Simulation summary

## MgCd4SeTe4 (space group R3m)
r²SCAN results
lattice constant a: 4.570 Å
lattice constant c: 55.88 Å
density: 5.241 g/cm³
mean distance to the nearest neighbour: 2.773 Å

## BaAg2SnSe3Te (space group P1)
r²SCAN results
lattice constant a: 6.737 Å
lattice constant b: 6.765 Å
lattice constant c: 6.894 Å
density: 5.760 g/cm³
mean distance to the nearest neighbour: 2.682 Å
shortest distance from Te to its first shell of neighbours: 2.680 Å

## Ca2UP2O10 (space group C2/m)
HSE results
lattice constant a: 11.73 Å
lattice constant b: 5.559 Å
lattice constant c: 6.351 Å
density: 4.554 g/cm³
mean distance to the nearest neighbour: 1.680 Å
β of the conventional cell: 108.0 °

## ordered AgZnAl0.5Ga0.5Se3 (space group P1)
HSE results
lattice constant a: 7.096 Å
lattice constant b: 7.099 Å
lattice constant c: 7.177 Å
density: 5.203 g/cm³
mean distance to the nearest neighbour: 2.441 Å
shortest distance from Ag to its first shell of neighbours: 2.648 Å

## Ti3Mo2Al (space group P4/mmm)
r²SCAN results
lattice constant a: 3.230 Å
lattice constant c: 9.202 Å
density: 6.271 g/cm³
mean distance to the nearest neighbour: 2.707 Å

## AuAgCl6 (space group P312)
HSE results
lattice constant a: 6.245 Å
lattice constant c: 5.896 Å
density: 4.316 g/cm³
mean distance to the nearest neighbour: 2.385 Å
shortest distance from Cl to its first shell of neighbours: 2.337 Å
longest distance from Cl to its first shell of neighbours: 2.726 Å

## Mn2Mo2Cr3Ru (space group Pmmm)
GGA-PBEsol results
remark: doubtful
lattice constant a: 2.979 Å
lattice constant b: 4.122 Å
lattice constant c: 8.277 Å
density: 9.130 g/cm³
mean distance to the nearest neighbour: 2.516 Å
shortest distance from Mn to its first shell of neighbours: 2.528 Å

## FePt5 (space group C2/m), biaxial ε_∥ = -2%, (100) plane
GGA-PBEsol results
lattice constant a: 12.26 Å
lattice constant b: 2.681 Å
lattice constant c: 5.369 Å
density: 19.91 g/cm³
mean distance to the nearest neighbour: 2.662 Å
shortest distance from Fe to its first shell of neighbours: 2.681 Å

## NbMoTe4 (space group P-3m1), biaxial ε_∥ = +1%, (0001) plane
r2SCAN+rVV10 results
lattice constant a: 3.653 Å
lattice constant c: 27.93 Å
density: 7.195 g/cm³
mean distance to the nearest neighbour: 2.770 Å
shortest distance from Te to its first shell of neighbours: 2.745 Å
longest distance from Te to its first shell of neighbours: 2.796 Å

## CaMgMo2N6 (space group P1), +1% biaxial strain in the (010) plane
r²SCAN results
lattice constant a: 3.539 Å
lattice constant b: 5.593 Å
lattice constant c: 7.477 Å
density: 3.993 g/cm³
mean distance to the nearest neighbour: 1.822 Å
shortest distance from Ca to its first shell of neighbours: 2.393 Å

## Ag3PS4 (space group Pmn2_1), uniaxial strain ∥ [010]: -2.4%
r²SCAN results
lattice constant a: 7.683 Å
lattice constant b: 6.768 Å
lattice constant c: 6.584 Å
density: 4.684 g/cm³
mean distance to the nearest neighbour: 2.227 Å
shortest distance from S to its first shell of neighbours: 2.041 Å
experiment: Ag3PS4 (Pmn21): a = 7.647, b = 6.858, c = 6.506 Å (diffraction, on the paper's own axes)

## Zr2TiVS8 (space group P-3m1)
r2SCAN+D3(BJ) results
lattice constant a: 3.522 Å
lattice constant c: 22.86 Å
density: 3.636 g/cm³
mean distance to the nearest neighbour: 2.481 Å
shortest distance from S to its first shell of neighbours: 2.418 Å
longest distance from S to its first shell of neighbours: 2.532 Å